Calculated properties

We ran DFT (LDA) on Sc2SeI4 (space group I4/mmm) and found that its DOS within ~0.2 eV of E_F is 1.156 states/eV per atom.

We ran DFT (LDA) on B2CO (space group I-42d) and found that its atomic volume is 6.2 Å^3/atom.

When Ag2In (space group R3m) is calculated with hybrid DFT (HSE06), the theoretical E_g is 0.00 eV.

We ran PET-OMAD-S (machine-learned potential) on BeScAlSe4 (space group I-4) and found that its bulk modulus is 39 GPa.

We ran DFT-PBEsol on L12 PdCu3 (space group Pm-3m) (at 1.5 GPa) and found that its atomic volume is 12.2 Å^3/atom. As measured, PdCu3 (Pm-3m) at ambient pressure has a volume of 12.56 Å³/atom (diffraction).

We ran LDA+SOC on Cs2HfF6 (space group P-3m1) (remark: doubtful: it includes the strain energy of another functional's geometry) and found that its formation energy from the elements is -3.68 eV per atom.

We ran DFT-PBEsol on YPt3P (space group P4mm) and found that its elastic constant C33 is 331.8 GPa, its elastic constant C44 is 67.92 GPa, its direction-averaged Drude plasma frequency is 4.021 eV, its ab-plane unscreened plasma frequency is 3.927 eV, its free-carrier plasma energy in the c direction is 4.203 eV and its ρ × λ (directional average) is 16.40 10⁻¹⁶ Ω m².

When RbHgInF6 (space group P312) is calculated with DFT (r2SCAN), the ρ_calc is 4.823 g/cm³, the mean NN distance is 2.195 Å, the unit-cell parameter a is 5.944 Å and the average nearest-neighbor distance at the 6-coordinate In site is 2.087 Å.

We ran WC on ScGa3Al2 (space group P-3m1) and found that its theoretical E_g is 0.00 eV.

We ran DFT (r2SCAN) on MnGaO3 (space group P6_3/mmc) and found that its atomic volume is 10.4 Å^3/atom.

We ran DFT (LDA) on Y2GaC (space group R-3m) and found that its atomic volume is 19.7 Å^3/atom.

We ran DFT-PBEsol on Cs2Cu2Cl2IBr (space group Amm2) and found that its transverse wave speed c_T in a polycrystalline solid is 1.372 km/s and its Debye characteristic temperature from elastic data is 146.3 K.

We ran PET-OMat-S (machine-learned potential) on Pd4Mg3Al (space group I4/mmm) and found that its formation energy from the elements is -0.78 eV per atom.

We ran PET-MAD-S 1.6+D3(BJ) (machine-learned potential) on InAlSSe (space group Pm) and found that its formation energy from the elements is -0.80 eV per atom.

We ran DFT-PBEsol on AlB3P2Sb2 (space group Cmm2) and found that its atomic volume is 16.8 Å^3/atom.

When Ti5Fe (space group P4/mmm) is calculated with AM05, the DOS within ~0.2 eV of E_F is 1.208 states/eV per atom.

When Ba2Zn2SiPb (space group P-6m2) is calculated with DFT-PBEsol, the formation energy from the elements is -0.37 eV per atom.

We ran rVV10 on 3R-TaSe2 (space group R3m) and found that its lowest zone-centre optic mode frequency (negative when imaginary) is 128.7 cm-1.

When zinc blende ZnS (space group F-43m) is calculated with DFT-PBEsol, the atomic volume is 19.2 Å^3/atom. In experiments on ZnS (F-43m), the volume is 19.09 Å³/atom (diffraction).

When PbGe3Se2Te2 (space group Cm) is calculated with PET-OMat-S (machine-learned potential), the atomic volume is 28.1 Å^3/atom.

When Mg3HgO4 (space group Imm2) is calculated with DFT-PBEsol, the m_h* (harmonic average over directions) is 1.997 m₀.

We ran DFT (r2SCAN) on Ti2Pd (space group P4/nmm) and found that its DOS within ~0.2 eV of E_F is 1.195 states/eV per atom, its direction-averaged Drude plasma frequency is 3.664 eV, its ab-plane unscreened plasma frequency is 4.217 eV, its ρ × λ (directional average) is 10.52 10⁻¹⁶ Ω m², its ρλ perpendicular to the c-axis is 7.949 10⁻¹⁶ Ω m² and its ρ_0 × λ (∥ c) is 29.88 10⁻¹⁶ Ω m².

When CaScAu2Ga2 (space group P-3m1) (under an applied pressure of 2 GPa) is calculated with r2SCAN+SOC, the DOS within ~0.2 eV of E_F is 0.371 states/eV per atom.

We ran PET-OMat-S (machine-learned potential) on LiSr2NS (space group P4/mmm) and found that its elastic constant C44 is 24.24 GPa, its ν (Hill average) is 0.214, its isotropic aggregate V_P is 5.386 km/s, its transverse wave speed c_T in a polycrystalline solid is 3.248 km/s and its Debye characteristic temperature from elastic data is 387.4 K.